Computed values

GaSc3N4 (Pm) by PBEsol -> crystal density 4.269 g/cm3, mean nearest-neighbor separation 2.060 Å, length of lattice vector a 4.476 Å, unit cell dimension b 3.585 Å, lattice constant c 6.318 Å, β angle of the conventional unit cell 90.02 degrees
Ga2AlPSb2 (P3m1) by PBE -> crystal density 4.519 g/cm3, mean nearest-neighbor separation 2.536 Å, length of lattice vector a 4.246 Å, lattice constant c 10.38 Å, average of the 4 shortest interatomic distances from the P site 2.504 Å
LiSbZr2O6 (C2/m) by PBEsol -> crystal density 4.176 g/cm3, mean nearest-neighbor separation 2.006 Å, length of lattice vector a 19.47 Å, unit cell dimension b 3.440 Å, lattice constant c 12.78 Å, β angle of the conventional unit cell 130.8 degrees
NiFeSb (F-43m) by PBEsol (remark: not the ground state) -> crystal density 8.202 g/cm3, mean nearest-neighbor separation 2.495 Å, length of lattice vector a 5.762 Å, average of the 4 shortest interatomic distances from the Fe site 2.495 Å; vs experiment: a = 5.72 Å (C1_b half-Heusler, 298 K)
ZrCu (P4/nmm) by r2SCAN -> crystal density 7.417 g/cm3, mean nearest-neighbor separation 2.702 Å, length of lattice vector a 3.293 Å, lattice constant c 6.389 Å, average of the 14 shortest interatomic distances from the Zr site 3.085 Å; vs experiment: ZrCu (amorphous): density 7.404 g/cm³
B3PAsSb (P3m1) by PBE -> crystal density 4.908 g/cm3, mean nearest-neighbor separation 2.057 Å, length of lattice vector a 3.458 Å, lattice constant c 8.497 Å, average of the 4 shortest interatomic distances from the B site 2.122 Å
Hf5ZrC2N4 (P-3m1) by PBEsol -> crystal density 12.55 g/cm3, mean nearest-neighbor separation 2.252 Å, length of lattice vector a 3.217 Å, lattice constant c 15.70 Å, average of the 6 shortest interatomic distances from the Zr site 2.324 Å
Y2MnCrO6 (P-6m2) by PBEsol -> crystal density 5.165 g/cm3, mean nearest-neighbor separation 1.986 Å, length of lattice vector a 3.506 Å, lattice constant c 11.50 Å, average of the 5 shortest interatomic distances from the Cr site 1.981 Å
Al3B3N5As (P3m1) by rev-vdW-DF2 -> crystal density 3.663 g/cm3, mean nearest-neighbor separation 1.732 Å, length of lattice vector a 2.798 Å, lattice constant c 17.28 Å, avg. 1NN shell distance (Al site) 1.815 Å
InGaAl2N4 (P-4m2) by PBE -> crystal density 5.039 g/cm3, mean nearest-neighbor separation 1.956 Å, length of lattice vector a 3.244 Å, lattice constant c 9.221 Å, average of the 4 shortest interatomic distances from the N site 1.994 Å
rock-salt YN (Fm-3m) by PBE -> crystal density 5.795 g/cm3, mean nearest-neighbor separation 2.452 Å, length of lattice vector a 4.904 Å, average of the 6 shortest interatomic distances from the Y site 2.452 Å; vs experiment: density 5.9 g/cm³ (cubic, theoretical (fully dense) density), a = 4.877 Å (NaCl type, 296 K)
Ir2RuPtSi8 (Pmm2) by PBE -> crystal density 7.992 g/cm3, mean nearest-neighbor separation 2.454 Å, length of lattice vector a 3.994 Å, unit cell dimension b 5.787 Å, lattice constant c 8.139 Å, average of the 8 shortest interatomic distances from the Ir site 2.478 Å
magnesium antimonide (Pn-3m) by r2SCAN -> crystal density 3.624 g/cm3, mean nearest-neighbor separation 2.866 Å, length of lattice vector a 6.619 Å, average of the 6 shortest interatomic distances from the Sb site 2.866 Å; vs experiment: Mg3Sb2 (P-3m1): density 4.09 g/cm³
lead dihydride (Pnma) by PBEsol -> crystal density 7.460 g/cm3, mean nearest-neighbor separation 1.986 Å, length of lattice vector a 5.215 Å, unit cell dimension b 4.128 Å, lattice constant c 8.652 Å, average of the 9 shortest interatomic distances from the Pb site 2.720 Å
NbMo (Cmmm) by r2SCAN -> crystal density 9.408 g/cm3, mean nearest-neighbor separation 2.766 Å, length of lattice vector a 3.217 Å, unit cell dimension b 4.605 Å, lattice constant c 4.501 Å, average of the 14 shortest interatomic distances from the Nb site 2.972 Å
AuAsPF (P3m1) by PBE+D3(BJ) -> crystal density 6.464 g/cm3, mean nearest-neighbor separation 2.312 Å, length of lattice vector a 4.055 Å, lattice constant c 5.805 Å, average of the 4 shortest interatomic distances from the As site 2.343 Å
AgAsBr4 (R-3m) by PBE+D3(BJ) -> crystal density 5.386 g/cm3, mean nearest-neighbor separation 2.778 Å, length of lattice vector a 4.017 Å, lattice constant c 33.26 Å, average of the 6 shortest interatomic distances from the As site 2.754 Å
B2 IrGa by r2SCAN -> crystal density 15.65 g/cm3, mean nearest-neighbor separation 2.623 Å, length of lattice vector a 3.029 Å, average of the 8 shortest interatomic distances from the Ga site 2.623 Å; vs experiment: a = 3.004 Å (diffraction)
Al2Mo (P-3m1) by PBEsol -> crystal density 5.583 g/cm3, mean nearest-neighbor separation 2.597 Å, length of lattice vector a 4.375 Å, lattice constant c 2.690 Å, average of the 8 shortest interatomic distances from the Al site 2.673 Å
CdAl (R-3m) by PBE -> crystal density 5.811 g/cm3, mean nearest-neighbor separation 2.995 Å, length of lattice vector a 2.995 Å, lattice constant c 15.38 Å, average of the 12 shortest interatomic distances from the Cd site 3.044 Å
ordered GaSe0.5S0.5 (P3m1) by PBE+D3(BJ) -> crystal density 4.486 g/cm3, mean nearest-neighbor separation 2.417 Å, length of lattice vector a 3.692 Å, lattice constant c 31.41 Å
MgZrAs2 (R-3m) by PBEsol -> crystal density 5.430 g/cm3, mean nearest-neighbor separation 2.722 Å, length of lattice vector a 3.826 Å, lattice constant c 19.20 Å, average of the 6 shortest interatomic distances from the As site 2.728 Å
Pd2GaSb (Pmn21) by PBEsol -> crystal density 9.630 g/cm3, mean nearest-neighbor separation 2.571 Å, length of lattice vector a 3.735 Å, unit cell dimension b 5.991 Å, lattice constant c 6.232 Å, average of the 10 shortest interatomic distances from the Pd site 2.805 Å
CuCdScO3 (P3m1) by r2SCAN -> crystal density 6.311 g/cm3, mean nearest-neighbor separation 2.174 Å, length of lattice vector a 3.240 Å, lattice constant c 7.781 Å, average of the 6 shortest interatomic distances from the Sc site 2.153 Å
Ba2ZrTiO6 (Fm-3m), uniaxial strain ε = -1% along [110] by LDA -> crystal density 6.426 g/cm3, mean nearest-neighbor separation 2.145 Å, min. O–1NN distance 1.955 Å, longest O–X distance (X = first-shell neighbor) 2.086 Å, mean transverse normal strain 0.259 %
GeSc2SeTe3 (Imm2) by PBEsol -> crystal density 5.540 g/cm3, mean nearest-neighbor separation 2.792 Å, length of lattice vector a 5.704 Å, unit cell dimension b 5.725 Å, lattice constant c 11.46 Å, average of the 6 shortest interatomic distances from the Sc site 2.846 Å
hafnium oxide (P3121) by PBE -> crystal density 4.646 g/cm3, mean nearest-neighbor separation 1.955 Å, length of lattice vector a 6.191 Å, lattice constant c 6.798 Å, average of the 4 shortest interatomic distances from the Hf site 1.955 Å; vs experiment: HfO2 (phase not stated): density 10.108 g/cm³ (X-ray diffraction)
TeMoO6 (P4/mmm) by PBEsol -> crystal density 4.882 g/cm3, mean nearest-neighbor separation 1.890 Å, length of lattice vector a 3.789 Å, lattice constant c 7.571 Å, average of the 6 shortest interatomic distances from the Te site 1.897 Å
LaYRh6Ga4 (P6/mmm) by PBE -> crystal density 8.842 g/cm3, mean nearest-neighbor separation 2.632 Å, length of lattice vector a 5.648 Å, lattice constant c 7.642 Å, average of the 6 shortest interatomic distances from the Ga site 2.512 Å
NaAlTe2 (I4/mcm) by PBEsol -> crystal density 4.536 g/cm3, mean nearest-neighbor separation 2.832 Å, length of lattice vector a 8.121 Å, lattice constant c 6.776 Å, average of the 4 shortest interatomic distances from the Al site 2.647 Å; vs experiment: a = 8.31 Å
Cr2MoO9 (P4/mmm) by PBEsol -> crystal density 3.884 g/cm3, mean nearest-neighbor separation 1.812 Å, length of lattice vector a 3.671 Å, lattice constant c 10.91 Å, average of the 6 shortest interatomic distances from the Cr site 1.817 Å
In2Ga2As3F3 (R3) by LDA -> crystal density 4.986 g/cm3, mean nearest-neighbor separation 2.267 Å, length of lattice vector a 6.446 Å, lattice constant c 18.07 Å, average of the 4 shortest interatomic distances from the As site 2.613 Å